DFT results

We ran HSE06+D3 on Li1 Mg1 O4 V1 (Cmcm, #63) and found that its computed minimum vertical gap between the valence and conduction bands is 5.36 eV. In experiments on Li1 Mg1 O4 V1 (Cmcm), the band gap is 3.43 eV (powder, UV-Vis diffuse reflectance).